Formula  Space group  System  Theory  Result  measured
CuInGaO4  R3m  -  r²SCAN  cell volume per atom 11.5 Å³ per atom  -
RbCdInF6  Ima2  -  r²SCAN  cell volume per atom 19.9 Å³ per atom  -
Mg4PdO5  R-3m  -  PBE  bulk elastic modulus 149 GPa  -
TiFe2Al5  I4/mmm  -  r²SCAN  maximum local moment m_max 2.47 μB; saturation magnetisation μ_0M_s 0.46 T; absolute DOS spin polarization at EF 53 %; E(lowest non-FM order) − E(FM) 7.8 meV per magnetic atom  -
AlAsO4  P21/c  -  PBE  bulk elastic modulus 196 GPa  AlAsO4 (low-quartz type, P3121): bulk modulus = 36 GPa (single crystal, single-crystal X-ray diffraction in diamond-anvil cell)
Cs2Pa(O2)F5  P1  -  r2SCAN+rVV10  formation energy from the elements -3.24 eV per atom  -
chromium antimonate  Cmmm  -  r2SCAN+U  density ρ 6.09 g/cm3; decomposition energy (negative if stable) 10 meV/atom  -
Ta4SiTe4  P4/mcc  -  r2SCAN+rVV10  cell volume per atom 29.6 Å³ per atom  Ta4SiTe4 (Pbam): volume = 25.67 Å³/atom (diffraction)
LuPdSi  Pnma  -  PBE  density ρ 9.47 g/cm3; decomposition energy (negative if stable) 12 meV/atom; cohesive energy of the solid 5.11 eV per atom; density of states at the Fermi level 0.44 per eV per atom  -
YFe(BO3)2  R32  -  r2SCAN+U  formation energy from the elements -2.80 eV per atom  -
CsRbO  R3m  -  HSE06  calculated energy gap 1.91 eV  -
lithium nitridoferrate(III)  Pm  -  r²SCAN  calculated energy gap 1.08 eV  -
Hf3Ni4Sb4  I-42m  -  HSE06  calculated energy gap 0.85 eV  -
lithium metavanadate  C2/m  -  HSE06  calculated energy gap 4.55 eV  LiVO3 (C2/c): band gap = 3.1 eV (powder, 295 K, diffuse reflectance)
LuSF  P4/nmm  -  r²SCAN  cell volume per atom 15.3 Å³ per atom  LuSF (R-3m): volume = 18.72 Å³/atom (diffraction)
NaCo4O5  Pm  -  r2SCAN+U  density ρ 5.89 g/cm3; decomposition energy (negative if stable) 27 meV/atom  -
KNaBe2F6  C2/c  -  r²SCAN  bulk elastic modulus 45 GPa  -
LiNi3O6  R3  -  r2SCAN+U  maximum local moment m_max 1.12 μB; saturation magnetisation μ_0M_s 0.13 T; absolute DOS spin polarization at EF 100 %; E(lowest non-FM order) − E(FM) 27 meV per magnetic atom  -
Mn2TiBr6  P-31m  -  r2SCAN+U+rVV10  net magnetization 0.00 μB/atom  -
lithium hexathiohypodiphosphate  P-31m  -  r2SCAN+rVV10  formation energy from the elements -1.03 eV per atom  -
ZrFe4As2  P42/mnm  u: 6.6, double counting: fixed, kelvin: 600  PBEsol+DMFT at 600 K with U = 6.6 eV and a fixed double counting, paramagnetic  PM-state E_gap (DMFT) 0.0 eV; m*/m_band (DMFT) 2.0; DMFT electronic specific heat coefficient per formula unit 53.6 mJ/(mol K²); maximum single-axis long-lived local moment of the paramagnetic phase from DMFT 0.8 μB; largest single-axis instantaneous local moment from dynamical mean-field theory 1.93 μB  -
aluminium trifluoride  I4/mcm  -  r²SCAN  cell volume per atom 11.3 Å³ per atom  AlF3 (R-3c): volume = 10.90 Å³/atom (diffraction)
Ba2Cu2ThSe5  C2/m  -  r2SCAN+rVV10  net magnetization 0.00 μB/atom  -
α-quartz SiO2  P3221  -  r2SCAN+U  net magnetization 0.00 μB/atom  -